{"compound": "tetragonal W₂RuAl₅", "space_group": "P4/mmm", "system": "lead incorporated on the aluminum sublattice (Pb_{Al}) (next to 8 Al and 4 W), 1 of 20 replaced", "method": "r²SCAN+SOC", "electronic density of states near the Fermi level (within about 0.4 eV) [states/eV per atom]": 0.559}
{"compound": "tetragonal Bi₂OS₂", "space_group": "P4/nmm", "method": "r²SCAN+D3(BJ)", "a [Å]": 3.946, "lattice parameter c [Å]": 13.90, "theoretical density [g/cm3]": 7.639, "⟨dNN⟩ [Å]": 2.498, "average distance from Bi to its 4 nearest neighbors [Å]": 2.537, "experimental value": "a = 3.961, c = 13.802 Å (tetragonal layered, CeOBiS2 type, 300 K, synchrotron powder XRD)"}